Calculated properties

Calculations on the (010) surface of CrCoP in Pnma (3.5 Å film) with HSE06 (remark: doubtful) yield a work function of 4.57 eV.
With HSE06, we obtain for Li(In) in WZ indium(III) phosphide (substituted fraction x = 1/18) a calculated widest gap near the Fermi level of 1.454 eV and a calculated gap between filled and empty levels of 0.000 eV. In experiments on InP (P63mc), the band gap is 1.42 eV (nanostructure, 300 K, photoluminescence).
Calculations on Ti8C5 in R-3m with LDA (VWN) yield a density of states within about 0.4 eV of the Fermi level of 0.532 states/eV per atom.
Calculations on Mg(Ti) (site 2 of 2) in D024 TiPt3 in No. 194 (substituted fraction x = 1/12) with TM yield a density of states within about 0.4 eV of the Fermi level of 0.475 states/eV per atom.
With PBEsol, we obtain for the WCo2Ni (100) surface in No. 119 (7.1 Å slab) a net moment of 0.35 μB/atom.
Calculations on Fe(Rh) in K4RhO5 in No. 79 (substituted fraction x = 1/4) with r2SCAN (remark: doubtful: two programs disagree under PBEsol) yield a net spin moment of the cell of 13 μB.
With vdW-DF3-opt1, we obtain for the hexagonal YH3O3 (0001) surface (5.2 Å slab) (remark: doubtful: it includes the strain energy of another functional's geometry) a surface energy of 0.95 J/m2.
Calculations on the (101) surface of TiVGe in P4/nmm (9.5 Å film) with vdW-DF-cx yield a density of states within about 0.2 eV of the Fermi level of 0.977 states/eV per atom.
Calculations on Na(Hf) in Hf2ZrIr9 in No. 123 (substituted fraction x = 1/4) with r2SCAN yield a density of states within about 0.4 eV of the Fermi level of 0.798 states/eV per atom.
Calculations on MoPt3 in No. 47 with HSE06 yield a density of states within about 0.2 eV of the Fermi level of 0.531 states/eV per atom and a mean Fermi velocity of 7.049 10⁵ m/s.
With PBEsol, we obtain for Ti4Pd4Zn in No. 139 a bulk modulus of 165 GPa.
With HSE06, we obtain for Cd2SnSiP4 in I-4 a calculated smallest direct gap of 1.972 eV.